[PBEsol] zincblende InP (F-43m, cubic), (110) surface plane, 4.2 Å thick layer: calculated band-gap energy = 1.69 eV [measured: bulk InP (F-43m): band gap = 1.3 eV (300 K)]
[rigid-ion Morse (force field)] ilmenite-type ZnSnO3 (R-3): cell volume per atom = 11.2 Å³ per atom
[PBEsol] NbAs2 (C2/m, monoclinic), (100) surface plane, 8.1 Å thick layer (remark: doubtful: it includes the strain energy of another functional's geometry): surface energy γ = 1.63 J m⁻²
[HSE06] ordered In0.25Ga0.75Se (P3m1, trigonal), Bi at the Se position (BiSe) (site 3 of 4), 1 of 16 replaced: calculated largest eigenvalue gap in the neighborhood of the Fermi level = 0.831 eV, calculated HOMO-LUMO energy gap ΔE_HL = 0.000 eV
[HSE06@PBE] reidite (ZrSiO4) (I4_1/a, tetragonal): calculated E_g (direct) = 6.575 eV
[PBE] FeNi, (110)-oriented film, ~10 Å thick, outermost Fe replaced by Mn (remark: doubtful): degree of spin polarisation around E_F = -42.05 %
[LDA] 2H-MoTe2 (P6_3/mmc, hexagonal), freestanding sheet, 1-layer-thick film: calculated band-gap energy = 1.16 eV [measured: MoTe2 (P63/mmc): optical gap = 1.1 eV (nanostructure, 1 layer, absorption spectrum)]
[PBE] Al2AgTi (P4/mmm, tetragonal), (110) surface plane, 10.2 Å thick layer (remark: doubtful: it includes the strain energy of another functional's geometry): surface energy γ = 1.30 J m⁻²
[PBE] TlLiGe (P6_3mc, hexagonal), (10-10) surface plane, 3.9 Å thick layer (remark: doubtful: it includes the strain energy of another functional's geometry): surface energy γ = 0.60 J m⁻²
[PBEsol] AlGa3N2P2 (Cm, monoclinic), neutral Ga monovacancy (VGa) (next to 2 N), 32-atom simulation cell (remark: doubtful: the moment doesn't fit the electron count, so bands are partly filled on this k-mesh): total spin moment m_s of the cell = 0.656 μ_B, largest on-site spin moment = 0.117 μ_B
[PBE] ordered Hf0.5Zr0.5N (P4/mmm, tetragonal): Θ_D (elastic) = 557.8 K
[PBE] Al2CS (P3m1, trigonal), (11-20) surface plane, 6.9 Å thick layer: calculated band-gap energy = 1.51 eV
[PBE+D3(BJ)] Ga3InP2Sb2 (Fmm2, orthorhombic): cell volume per atom = 25.8 Å³ per atom
[PBE+D3(BJ)] ZrTe2 (P-3m1, trigonal), freestanding sheet, 2-layer slab: average nearest-neighbor distance ⟨d_NN⟩ = 2.885 Å, distance between the outermost atomic planes = 10.25 Å, avg. interlayer spacing = 6.586 Å
[HSE06@PBE] ordered W0.5Mo0.5O2, Ru at the Mo position (RuMo) in a sheet, 1 of 6 replaced: ionization potential = 6.96 eV
[PBEsol] monoclinic wolframite NbScO4, (001) surface plane, 10.1 Å thick layer: calculated band-gap energy = 3.08 eV [measured: NbScO4 (P2/c): optical gap = 4.8 eV (from a fit with excitons, not a Tauc plot, at room temperature, by diffuse reflectance, on a powder)]
[LDA] TaNbN2 (Imm2), (100) surface, 4.4 Å film: calculated band-gap energy = 0.00 eV
[LDA] AlGa4In3P8 (Pm, monoclinic), neutral P monovacancy (VP) (site 8 of 8), 32 atoms per supercell, pure elements as reference (remark: doubtful: it includes the strain energy of another functional's geometry): energy of formation = 3.03 eV
[r²SCAN+rVV10] Ti2WZrC4 (R-3m, rhombohedral): density of states within about 0.2 eV of the Fermi energy = 0.241 states/eV per atom
[PET-MAD-S 1.6+D3(BJ) (machine-learned potential)] 3C-SiC (F-43m): ΔE_f = -0.37 eV atom⁻¹ [measured: formation enthalpy = -65 kJ/mol (cubic)]
[PBE] Pd2LiBi (Fm-3m), (110) surface, 4.6 Å film: density of states within about 0.2 eV of the Fermi energy = 0.407 states/eV per atom
[PBEsol] defect chalcopyrite Ga2CdSe4 (I-4, tetragonal), neutral Se monovacancy (VSe), +3% biaxial (001) strain, 35-atom supercell, elemental reference states: energy of formation = 2.38 eV
[RPBE] AlCoRhTi (P4mm, tetragonal), neutral Al monovacancy (VAl), 32-atom simulation cell: density of states within about 0.4 eV of the Fermi energy = 0.552 states/eV per atom
[PBEsol] monoclinic NiNaO2, (100) surface plane, 7.5 Å thick layer: surface energy γ = 0.93 J m⁻²
[PBE] MoSiC2 (R3m), (11-20) surface, 9.3 Å film: density of states within about 0.2 eV of the Fermi energy = 0.465 states/eV per atom
[PBE] SnSiGeO6 (P1): G_H = 20.13 GPa, aggregate Young's modulus Y (VRH) = 49.41 GPa, maximum phonon frequency at Γ (simulation cell) = 969.3 cm^-1, mixing energy relative to SnSi2O6 and SnGe2O6 in the C2 structure = 5.128 meV atom⁻¹, Poisson's ratio (Voigt–Reuss–Hill average) = 0.227, longitudinal sound velocity v_l (polycrystalline) = 3.862 km/s
[r2SCAN] TlLi3Te3 (Pm-3m, cubic), Cd at the Tl position (CdTl), 1 of 4 replaced: lattice parameter a = 5.968 Å, ⟨d_NN⟩ (dopant site, 6-fold coordination) = 2.933 Å, change in cell volume per atom = -1.491 %
[PBE+D3(BJ)] ordered In0.5Ga0.5Se (Pm, monoclinic), Mg at the Ga position (MgGa) (site 3 of 4), 1 of 8 replaced: energy of substitution = -0.07 eV
[LDA] ZnMg5O6 (Cmmm, orthorhombic), (010) surface plane, 19.0 Å thick layer: ionization potential = 4.52 eV
[PBEsol] SrFePdGe2 (I-4m2), (100) surface, 6.4 Å film: magnetic moment per atom = 0.36 μB per atom
[r2SCAN] Si-I, (001) surface plane, 21.8 Å film with H-terminated surfaces: calculated band-gap energy = 1.00 eV [measured: bulk Si (crystalline, Fd-3m): band gap = 1.1 eV]
[PBE] HP3-SiS2: calculated largest eigenvalue gap in the neighborhood of the Fermi level = 3.291 eV, calculated HOMO-LUMO energy gap ΔE_HL = 3.291 eV